Zr4Mg [C2/m] / PET-OMat-S (machine-learned potential) (remark: without LO-TO splitting) / ω_max(Γ) 251 cm^-1
AsSeCl [P21/m] / MACE-MPA-0+D3(BJ) (machine-learned potential) (remark: without LO-TO splitting) / ω_max(Γ) 269 cm^-1
UNi4Al [F-43m] / r²SCAN (remark: without LO-TO splitting) / ω_max(Γ) 376 cm^-1
TiNi6Sb [P4/mmm] / MACE-MPA-0 (machine-learned potential) (remark: without LO-TO splitting) / ω_max(Γ) 268 cm^-1
GdGaO3 [Pm-3m] / MACE-MPA-0 (machine-learned potential) (remark: without LO-TO splitting) / ω_max(Γ) 683 cm^-1
CoCuSn6 [R-3] / HSE06 (remark: without LO-TO splitting) / ω_max(Γ) 252 cm^-1
Cs2CeCl6 [Fm-3m] / PBEsol+U (remark: without LO-TO splitting) / ω_max(Γ) 284 cm^-1
HgF [I4/mmm], at 1.5 GPa / optPBE-vdW (remark: without LO-TO splitting) / ω_max(Γ) 316 cm^-1
Ru7Ni3 [C2/m] / SevenNet-l3i5 (machine-learned potential) (remark: without LO-TO splitting) / ω_max(Γ) 231 cm^-1
Ca3Ta2O3Te4 [P63] / SevenNet-l3i5 (machine-learned potential) (remark: without LO-TO splitting) / ω_max(Γ) 711 cm^-1
Nb7Mo [I4/mmm] / PBEsol (remark: without LO-TO splitting) / ω_max(Γ) 233 cm^-1
MnFeHfSn2 [I-4m2] / LDA (remark: without LO-TO splitting) / ω_max(Γ) 260 cm^-1
Ti4InP3 [P63/mmc] / MACE-MPA-0 (machine-learned potential) (remark: without LO-TO splitting) / ω_max(Γ) 358 cm^-1
SrLiAs [P63/mmc] / PET-OMAD-S (machine-learned potential) (remark: without LO-TO splitting) / ω_max(Γ) 388 cm^-1
FeAg3F7 [Cmmm] / SevenNet-0 (machine-learned potential) (remark: without LO-TO splitting) / ω_max(Γ) 413 cm^-1
CsScH2P2O8 [P21/c], [100] axis strained uniaxially by +3% / r²SCAN (remark: without LO-TO splitting) / ω_max(Γ) 3641 cm^-1
Ba3Zn2Sn4 [C2/m] / PBEsol (remark: without LO-TO splitting) / ω_max(Γ) 206 cm^-1
CS2 [Pnma], at 0.5 GPa / HSE06+D3 (remark: without LO-TO splitting) / ω_max(Γ) 1575 cm^-1 [lab value: CS2 (Cmce) at ambient pressure: highest zone-centre phonon 1530 cm⁻¹ (ATR infrared)]
Pb3ZnTe4 [P-43m] / PET-OMat-S (machine-learned potential) (remark: without LO-TO splitting) / ω_max(Γ) 123 cm^-1
Pd5Si2 [C2/c] / MACE-MPA-0 (machine-learned potential) (remark: without LO-TO splitting) / ω_max(Γ) 361 cm^-1
Ta6W [R-3] / PET-OMAD-S (machine-learned potential) (remark: without LO-TO splitting) / ω_max(Γ) 158 cm^-1
Y5Se7 [C2/m] / MACE-MPA-0 (machine-learned potential) (remark: without LO-TO splitting) / ω_max(Γ) 197 cm^-1
UFe2P2 [P4/nmm] / PBEsol (remark: without LO-TO splitting) / ω_max(Γ) 465 cm^-1
AgInSn [F-43m] / PET-OMat-S (machine-learned potential) (remark: without LO-TO splitting) / ω_max(Γ) 118 cm^-1